Formula & Symmetry & System & lab value & Theory & Remark & Result \\
\hline
NbRhSn & F-43m & uniaxial strain ε = +0.75% along [111] & - & PBEsol+SOC & - & calculated smallest direct gap 0.792 eV \\
double perovskite La2NaO6Ta & - & - & - & HISS & - & calculated energy band gap 6.5 eV \\
CuPt-type AlInP2 & - & under 2 GPa pressure & Al0.5In0.5P (alloy, F-43m): smallest direct gap 2.69 eV (film, 5 K) & AK13 & - & calculated energy band gap 2.5 eV \\
Cu3S3SeV & R3m & - & - & vdW-DF3-opt1 & - & electron effective mass m* 1.61 m₀ \\
Hf2SiGe & Amm2 & on the lattice of Ti2SiGe & - & DFT-PBEsol & doubtful & mean Fermi speed 5.520 10⁵ m/s \\
NaLaHf2O6 & R3 & - & - & HSE12s & - & bulk modulus B 155 GPa \\
P2Se & P21/m & +0.75% biaxial strain in the (001) plane & - & r²SCAN+D3(BJ) & - & calculated energy band gap 0.3 eV \\
defect chalcopyrite manganese gallium sulfide & - & +3% biaxial strain parallel to (001), zero out-of-plane strain & - & r²SCAN+rVV10 & - & magnetic moment per atom 0.7 μB/atom \\